We ran HSE06 on Br6 Cs2 Ga1 In1 in #225 and found that its calculated Eg^dir is 1.56 eV.

When BiScSe3 in Pnma is calculated with PBE, the calculated Eg^dir is 1.23 eV.

When Cu1 In3 P4 Sn1 in #160 is calculated with HSE06, the calculated Eg^dir is 0.51 eV.

We ran r2SCAN+U on Ni3 O8 Os2 in #1 and found that its calculated Eg^dir is 0.74 eV.

Experiment gives CoCl2 (R-3m) an optical gap of 3.35 eV (single crystal, charge-transfer absorption edge). When cobalt chloride (CoCl₂) in #164 is calculated with HSE06, the calculated Eg^dir is 4.20 eV.

We ran HSE06 on Tl2Pt3S4 in Fmmm and found that its calculated Eg^dir is 1.68 eV.

When Be1 F4 Mg1 in #82 is calculated with PBE, the calculated Eg^dir is 6.88 eV.

We ran HSE06 on Na2H2F3(HF2) in C2/m and found that its calculated Eg^dir is 9.21 eV, its theoretical density is 2.10 g/cm3 and its signed distance to the hull of all other phases (positive above) is 18 meV atom⁻¹.

We ran HSE06 on CaTh2I6 in P-3m1 and found that its calculated Eg^dir is 1.31 eV.

We ran HSE06 on Cs1 Se2 Tl1 in #140 and found that its calculated Eg^dir is 1.98 eV.

When mercury(I) tellurite (Hg₂TeO₃) in #28 is calculated with HSE06, the calculated Eg^dir is 3.12 eV.

We ran r²SCAN on FeGeO3 clinopyroxene in C2/c and found that its calculated Eg^dir is 0.13 eV.

We ran PBE0 on Be1 Ge1 Li2 O4 in #82 and found that its calculated Eg^dir is 7.30 eV and its theoretical density is 3.56 g/cm3.

When K1 Na1 Se1 in #62 is calculated with HSE06, the calculated Eg^dir is 2.99 eV, the theoretical density is 2.76 g/cm3 and the signed distance to the hull of all other phases (positive above) is -20 meV atom⁻¹.

Experiment gives CrNbO4 (alloy, P42/mnm) a band gap of 2.39 eV (UV-vis diffuse reflectance). When chromium niobate (CrNbO₄) in #109 is calculated with HSE06, the calculated Eg^dir is 3.56 eV.

We ran HSE06 on SrCa5Sn3 in P3m1 and found that its calculated Eg^dir is 0.95 eV.

When O2 Rb2 Zn1 in #72 is calculated with HSE06, the calculated Eg^dir is 3.58 eV.

We ran HSE06 on Li1 N2 Ta1 in #62 and found that its calculated Eg^dir is 1.50 eV.

In the lab, LaWN3 (R3c) shows a smallest direct gap of 2.2 eV (powder) and a band gap of 1.2 eV (powder). We ran r2SCANh on lanthanum tungsten nitride (LaWN₃) in #33 and found that its calculated Eg^dir is 1.51 eV, its calculated band gap including spin-orbit coupling is 1.51 eV, its theoretical density is 9.39 g/cm3 and its signed distance to the hull of all other phases (positive above) is 6 meV atom⁻¹.

We ran HSE06 on bismuth oxysulfide (Bi₂O₂S) in #64 and found that its calculated Eg^dir is 1.96 eV.

When Nb1 O4 Rh1 in #109 is calculated with HSE06, the calculated Eg^dir is 2.52 eV.

We ran HSE06 on Ag2 Au1 Cl6 Li1 in #2 and found that its calculated Eg^dir is 1.99 eV.

When VPO₄·H₂O in #15 is calculated with r²SCAN, the calculated Eg^dir is 1.11 eV.

We ran r2SCANh on Al2 Cd1 Ge1 N4 in #82 and found that its calculated Eg^dir is 3.16 eV and its theoretical density is 5.30 g/cm3.